Simulation summary

Task: estimate the B3LYP result for skutterudite CoSb3 (on the r2SCAN structure).
Answer: theoretical energy band gap 0.97 eV
As measured, it has a band gap of 0.2 eV (skutterudite, approximate value).

Task: estimate the DFT (r2SCAN) result for CeCo3B2 (#191).
Answer: E_coh 5.48 eV per atom

Task: estimate the r2SCANh result for ZnMn2O4 (I41/amd) (remark: without LO-TO splitting).
Answer: highest Γ-point phonon frequency 693 cm-1
In the lab, it shows a highest zone-centre phonon of 679 cm⁻¹ (tetragonal spinel, ceramic, 300 K, micro-Raman scattering).

Q: What does r2SCANh give for 2H-WSe2 (P63/mmc) (remark: the highest polar mode's)?
A: The transverse optical phonon frequency at the Γ point is 314 cm-1.